First-principles data

We ran MACE-MPA-0 (machine-learned potential) on rutile NiF2 (space group P42/mnm, no. 136) ((001) biaxial strain, ε∥ = +1.6%, ε⊥ = 0) and found that its frequency of the lowest Γ-point optical mode (negative values denote imaginary frequencies) is 76.89 cm^-1.

When Sr2ZrRuO6 (space group P4/mmm, no. 123) is calculated with DFT (LDA) (remark: doubtful), the DOS within ~0.2 eV of EF is 0.435 states/eV per atom and the largest atomic spin magnetic moment is 0.916 Bohr magnetons.

We ran MS2 on Ba2CoMoO6 (space group Fm-3m) and found that its DOS within ~0.2 eV of EF is 0.470 states/eV per atom, its spin polarisation of the electronic states near the Fermi level is -99.88 % and its largest atomic spin magnetic moment is 2.677 Bohr magnetons. In experiments on Ba2CoMoO6 (Fm-3m), the ordered moment is 2 μB (for Co, 4 K, neutron diffraction).

We ran DFT-PBE on GaAl2N3 (space group P3m1) (+3% uniaxial strain along [0001], other dimensions held) and found that its me* is 0.22 m₀.

We ran DFT-PBE on Sr2HfZrO6 (space group P4/mbm) (remark: doubtful) and found that its mh* (harmonic average over directions) is 2.501 m₀.

We ran DFT-PBE on K2ReCl6 (space group Fm-3m, no. 225) (constrained to the K2ReBr6 lattice) and found that its ⟨dNN⟩ is 2.692 Å and its average first-shell bond length around the Cl site is 2.383 Å.

We ran DFT-PBE on BaO2 (space group Pnma, no. 62) (at a pressure of 3 GPa) (remark: doubtful) and found that its me* is 1.94 m₀.

When MgCd5S6 (space group P31m, no. 157) (+3% [0001] uniaxial strain) is calculated with DFT (r2SCAN), the unit-cell edge length a is 7.102 Å, the c is 6.927 Å, the crystallographic density Dx is 4.274 g/cm3, the ⟨dNN⟩ is 2.512 Å, the shortest bond length from Mg to its first coordination sphere is 2.455 Å and the d_max from Mg to its first coordination shell is 2.473 Å.

We ran DFT-PBEsol on TaNb2P3 (space group Cm, no. 8) and found that its volume is 15.5 Å3/atom.

We ran DFT-PBEsol on Hf3NbSe8 (space group Pm-3m, no. 221) (at a pressure of 4.5 GPa) and found that its unit-cell edge length a is 6.341 Å, its crystallographic density Dx is 8.209 g/cm3 and its ⟨dNN⟩ is 2.725 Å.

When Sb2Te3 (space group R-3m) (-3% biaxial strain in the (0001) plane) is calculated with PET-MAD-S 1.6+D3(BJ) (machine-learned potential), the volume is 31.7 Å3/atom. In the lab, unstrained Sb2Te3 (R-3m) shows a volume of 31.97 Å³/atom (302 K, diffraction).

When Ni4Al2BiSb (space group Pm, no. 6) (+0.5% [001] uniaxial strain) is calculated with DFT (LDA), the theoretical energy band gap is 0.00 eV.

When TaNb3C4 (space group C2/m, no. 12) (at a pressure of 4.5 GPa) is calculated with DFT-PBE, the DOS within ~0.2 eV of EF is 0.356 states/eV per atom.

We ran DFT-PBEsol on PdNiV (space group P4/nmm, no. 129) and found that its direction-averaged resistivity scaling figure of merit (ρ0λ) is 12.43 10⁻¹⁶ Ω m², its product of resistivity and electron mean free path in the ab plane is 11.28 10⁻¹⁶ Ω m² and its c-axis resistivity scaling figure of merit (ρ0λ) is 15.62 10⁻¹⁶ Ω m².

When Ta2O5 (space group C2/m, no. 12) ((001) biaxial strain, ε∥ = -1.5%, ε⊥ = 0) is calculated with optB88-vdW, the E(ε) − E(0) is 11.16 meV/atom and the average in-plane normal stress (+ tensile, − compressive) is -9.209 GPa.

We ran rSCAN on Sn3PbTe4 (space group Pm-3m, no. 221) and found that its volume is 33.0 Å3/atom.